K2S (Pnma) by PET-OMAD-S (machine-learned potential) -> mean atomic volume 29.9 Å³/atom [experiment: K2S (Fm-3m): volume 33.65 Å³/atom (diffraction)]
orthorhombic Cu3AsS4, -0.8% biaxial strain in the (001) plane by DFT-PBE -> strain energy per atom 1.247 meV/atom, mean in-plane normal stress in the tension-positive convention -1.213 GPa
SnGeSi12 (R3m, #160), -0.75% biaxial strain in the (0001) plane by GFN1-xTB (tight binding) -> strain energy per atom 1.331 meV/atom, mean in-plane normal stress in the tension-positive convention -1.201 GPa
Ti3SiC4 (P-43m, #215) by PET-OMat-S (machine-learned potential) -> polycrystalline P-wave velocity 7.882 km/s, transverse elastic wave velocity in the polycrystal 3.572 km/s, θ_D from elastic constants 514.7 K